compound  space group  case  theory  remark  work function [eV]  experimental value
TiPtSe2Te2  P3m1  sheet, 2 layers  rVV10+SOC  doubtful  5.1  -
YCuAsP  P4/nmm  (1 0 0) facet, 3.8 Å thick  DFT (r2SCAN)  -  4.3  -
rock-salt titanium carbide  Fm-3m  (0 0 1) facet, 17.2 Å thick  DFT (r2SCAN)  -  4.6  work function 3.8 eV ((001) face, experiment quoted from Oshima et al.)
hcp Ru  P63/mmc  (0001) surface, 4.3 Å film  DFT (PBE)  -  5.0  work function 5.52 eV (single crystal, (0001) face, photoemission)
Hf2CuAl3  Cm  (010) surface, 4.3 Å film  DFT (PBEsol)  -  4.5  -
YIn3  -  (111) film, about 11 Å thick, with Tl for the outermost In  DFT (PBE)  -  3.8  -
CaMn<sub>2</sub>PAs  P3m1  (11-20) facet, 7.5 Å thick  DFT (r2SCAN)  doubtful  3.6  -
TaNbBi<sub>2</sub>  Imm2  (0 1 0) facet, 5.8 Å thick  hybrid DFT (HSE06)  doubtful: the step to a band edge, which was taken from another method's bands, may not hold here  4.1  -
PdAuSn8  C222  (010) surface, 5.8 Å film  DFT (PBEsol)  -  4.2  -
ZrSiS  P4/nmm  (100) surface, 8.8 Å film  DFT (PBEsol)  -  4.5  -
cubic silicon diphosphide  -  (0 0 1) facet, 8.5 Å thick  MS2  -  5.1  -
Zr<sub>2</sub>N  P4<sub>2</sub>/mnm  (0 0 1) facet, 4.9 Å thick  DFT (PBE)  -  3.3  -
WMoSe<sub>4</sub>  -  Sb dopant on a Se site (Sb<sub>Se</sub>) (next to 2 Mo and 1 W) in a sheet, 1/24 substitution  DFT (r2SCAN)  -  5.3  -
MnCoNi<sub>2</sub>  Pmmm  (1 1 0) facet, 7.9 Å thick  DFT (LDA)  not the ground state  5.4  -
LuNi2B2C  I4/mmm  (100) surface, 5.1 Å film  DFT (r2SCAN)  -  4.3  -
ZrTiSi<sub>4</sub>  Amm2  (0 1 0) facet, 3.6 Å thick  DFT (PBEsol)  -  4.4  -
NbIrGe  Pnma  (0 0 1) facet, 14.9 Å thick  DFT (PBE)  -  4.4  -
Ta<sub>2</sub>NbSi<sub>6</sub>  C222  (0 0 1) facet, 13.2 Å thick  DFT (PBEsol)  -  4.3  -
MnBiSbTe4  -  Sn substituting for Sb in a sheet, 1 in 4  DFT (PBEsol)  doubtful  4.5  -
HfMnGe  P-62m  (10-10) surface, 5.7 Å film  DFT (r2SCAN)  doubtful  3.7  -
PtTe  R-3m  (11-20) facet, 7.9 Å thick  DFT (PBE)  -  4.8  -
Pb<sub>2</sub>SeTe  R-3m  (11-20) facet, 6.7 Å thick  revTPSS  -  4.4  -
ZrNb<sub>2</sub>CN<sub>2</sub>  Immm  (0 1 0) facet, 4.5 Å thick  DFT (PBEsol)  -  3.0  -
Ti<sub>2</sub>AuCu  P4mm  (1 1 0) facet, 6.8 Å thick  DFT (PBEsol)  -  4.4  -
CuAl<sub>3</sub>  R-3m  (11-20) facet, 5.7 Å thick  DFT (PBEsol)  -  4.0  -
TaWMo  -  (100)-oriented slab, roughly 8 angstroms thick, using the ordered phase's crystallographic axes  DFT (r2SCAN)  -  4.0  -
Mo<sub>3</sub>Al  Immm  (0 1 0) facet, 4.4 Å thick  DFT (PBE)  -  4.7  -
Mg2Bi  Amm2  (010) surface, 7.1 Å film  PBEsol+D3  -  4.0  -
iridium oxide  Pa-3  (1 1 0) facet, 8.6 Å thick  DFT (LDA)  -  5.6  -
NbWS<sub>4</sub>  -  2D sheet  DFT (PBEsol)  -  6.0  -
B20 iron monosilicide  -  (0 0 1) facet, 6.6 Å thick  DFT (PBEsol)  doubtful  4.7  -
tetragonal rutile vanadium dioxide  -  (1 0 0) facet, 9.1 Å thick  DFT (PBE)  -  5.6  VO2 (P21/c): work function 4.81 eV